DFT results

TiSrO3 (P4mm), under 3 GPa pressure by GGA-PBE → calculated band gap 1.9 eV; vs experiment: TiSrO3 (Pm-3m) at ambient pressure: band gap 3.2 eV (bulk)
ordered SnS1.75Se0.25 (R3m), -2.4% (10-10) biaxial strain by HSE06@PBE → calculated band gap 1.4 eV
PdPtSe2S2 (P21/c) by r²SCAN → calculated band gap 0.5 eV
Sn2TlLiAs4 (I-4), under 3 GPa pressure by PBE+rVV10L (remark: doubtful: the gap is so narrow that the bands may be crossed or inverted) → calculated band gap 0.1 eV
ordered W0.5Mo0.5Se2, ultrathin sheet by r²SCAN (remark: doubtful: the gap is so narrow that the bands may be crossed or inverted) → calculated band gap 0.1 eV
NiAl3 (R-3m), +1.5% biaxial strain in the (0001) plane, other dimensions held by GGA-PBEsol → calculated band gap 0.0 eV; vs experiment: unstrained NiAl3 (Pnma): band gap 0 eV (metallic, no gap)
ordered Mg0.75Zn0.25O (Pm-3m), under 5 GPa pressure by GW (G₀W₀@PBE) → calculated band gap 4.7 eV
Al3Ga3Y2N8 (Pm), with the lattice vectors of In2Ga3Al3N8 by GGA-PBE → calculated band gap 2.0 eV
MoWS2Se2 (P-6m2), -3.6% (0001) biaxial strain by HSE06@PBE → calculated band gap 1.4 eV; vs experiment: MoWS2Se2 (alloy, P63/mmc): optical gap 1.74 eV (nanostructure, UV-Vis absorbance)
Ti2SrCaO6 (Fm-3m) by r²SCAN → calculated band gap 2.4 eV
4H diamond (C) by HSE06@PBE → calculated band gap 5.7 eV; vs experiment: C (phase not stated): band gap 5.2 eV
ordered In0.25Ga0.75Se (P3m1), +1.5% [11-20] uniaxial strain by GW (G₀W₀@PBE) → calculated band gap 1.2 eV